A (100) slab of tetragonal SiC2N4 (P-4n2, no. 118) was studied in DFT-r2SCAN, where its E_surf equals 1.14 J/m².
rhombohedral TaSe (R-3m, no. 166) was studied in r²SCAN+D4, where its net magnetization equals 0.00 μB per atom.
tetragonal MgAg2GeO4 (I-4, no. 82) was studied in the study of doping limits (r²SCAN, against HSE06's band edges), where its n-type doping limit below the conduction band minimum equals -0.13 eV and its p-type doping limit above the VBM equals 0.68 eV.
triclinic Fe3As3O11 (P1, no. 1) was studied in r²SCAN+U, where its calculated density equals 3.68 g/cc.
Within DFT-r2SCAN, trigonal Zr4HfMgN6 (P-3m1, no. 164) is found to have a ΔHf of -1.82 eV per atom.
Ti2TaO2N (Amm2) was studied in the RPA on formation and cohesion (on r²SCAN's orbitals), where its cohesive energy E_coh from ACFDT-RPA equals 6.69 eV per atom.
monoclinic TcLa11Te12S6 (Cm, no. 8) was studied in r²SCANh, where its net magnetization equals 0.00 μB per atom.
orthorhombic NbLaO4 (Cmc21, no. 36) was studied in DFT-r2SCAN, where its calculated density equals 5.98 g/cc, its signed distance to the hull of all other phases (positive above) equals 33 meV atom⁻¹ and its crystal binding energy relative to isolated atoms equals 7.01 eV per atom. In experiments on NbLaO4 (monoclinic, C2/c), the density is 5.906 g/cm³ (powder, X-ray density, XRD unit cell).
A (20-3) slab of monoclinic Fe14Ca4O25 (C2, no. 5) was studied in r²SCAN+U (remark: may be polar), where its E_surf equals 1.06 J/m².
Within DFT-r2SCAN, L12 Pt3Co is found to have a largest atomic magnetic moment of 2.30 μ_B, a net magnetization of 0.62 T, an absolute value of the spin polarization at EF of 8 % and a ferromagnetic stabilization energy relative to the lowest competing magnetic order of 50 meV per magnetic atom. In the lab, it shows an ordered moment of 1.64 μB (for Co, polarized neutron diffraction) and a saturation magnetisation of 0.377 T.
Within DFT-r2SCAN, orthorhombic Pt2AcAs2 (Pnma, no. 62) is found to have a net magnetization of 0.00 μB per atom.
Co3Ni (Pmma) was studied in DFT-r2SCAN, where its bulk elastic modulus equals 226 GPa.